Computed values

Crystal; Symmetry; Functional; Result; measured
LiBaB9O15; R-3c; AM05; "cell parameter a 11.074 Å; c-axis length 17.218 Å"; a = 10.964, c = 17.033 Å (293 K, diffraction)
Cr1 Cs2 O4; Pnma, no. 62; vdW-DF-cx; "cell parameter a 8.416 Å; lattice constant b 6.246 Å; c-axis length 11.128 Å"; a = 8.363, b = 6.226, c = 11.135 Å (diffraction, on the paper's own axes)
T′-Nd2CuO4; I4/mmm; vdW-DF2; "cell parameter a 4.062 Å; c-axis length 12.561 Å"; a = 3.942, c = 12.165 Å (tetragonal, ceramic, 298 K, powder X-ray diffraction)
Cu1 La1 O1 Se1; P4/nmm, no. 129; hybrid DFT (HSE06); "cell parameter a 4.058 Å; c-axis length 8.855 Å"; a = 4.067, c = 8.797 Å (diffraction)
Pd2ZrIn; Fm-3m; revTPSS; cell parameter a 6.537 Å; a = 6.553 Å (polycrystal, powder X-ray diffraction)
In1 Rb1 S2; C2/c, no. 15; r²SCAN+D3; "cell parameter a 11.088 Å; lattice constant b 11.088 Å; c-axis length 15.597 Å; angle β between lattice vectors a and c 100.27 deg"; a = 11.065, b = 11.064, c = 15.58 Å (single crystal, 153 K, single-crystal X-ray diffraction, on the paper's own axes)
rhombohedral SbI3; -; hybrid DFT (HSE06); "cell parameter a 7.777 Å; c-axis length 22.568 Å"; a = 7.47 Å (hR8)
Pt; Fm-3m, no. 225; PBE+D3; cell parameter a 3.928 Å; a = 3.924 Å (fcc)
diaspore (AlO(OH)); Pnma; BLYP; "cell parameter a 9.592 Å; lattice constant b 2.894 Å; c-axis length 4.497 Å"; a = 9.425 Å (Pbnm b is Pnma a, on the paper's own axes)
greenockite (CdS); -; r²SCAN+D3; "cell parameter a 4.144 Å; c-axis length 6.728 Å"; a = 4.137, c = 6.716 Å (hexagonal)
Ba(IO3)2·H2O; C2/c, no. 15; revTPSS; "cell parameter a 13.259 Å; lattice constant b 8.059 Å; c-axis length 9.113 Å; angle β between lattice vectors a and c 131.85 deg"; b = 7.981 Å (single crystal, 295 K, single-crystal X-ray diffraction, on the paper's own axes)
Br2 Mg1; P-3m1, no. 164; PBE0; "cell parameter a 3.853 Å; c-axis length 7.155 Å"; a = 3.839 Å (CdI2 type)